First-principles data

With hybrid DFT (HSE06), we obtain for VRhGe (F-43m) a bulk modulus of 194 GPa. With DFT-PBEsol, we obtain for tetragonal NaCuC2 (P4/mmm, no. 123) a bulk modulus of 46 GPa. With hybrid DFT (HSE06), we obtain for LiBa4AuC2O10 (I-42m) a bulk modulus of 70 GPa. With DFT-PBEsol, we obtain for rhombohedral MgCdZnSe3 (R3m, no. 160) a bulk modulus of 53 GPa. Calculations on cristobalite-like boron orthophosphate (at p = 4 GPa) with DFT-PBEsol yield a bulk modulus of 70 GPa. In the lab, BPO4 (I-4) shows a bulk modulus of 56 GPa (powder, high-pressure X-ray diffraction). With PET-OMat-S (machine-learned potential), we obtain for tetragonal InY4Ga3 (P4/mmm, no. 123) a bulk modulus of 63 GPa. With DFT-PBEsol, we obtain for tetragonal TiZrZn2 (P4/mmm, no. 123) a bulk modulus of 122 GPa. With PET-OMAD-S (machine-learned potential), we obtain for orthorhombic Ga3BAs2Sb2 (Pmm2, no. 25) a bulk modulus of 65 GPa.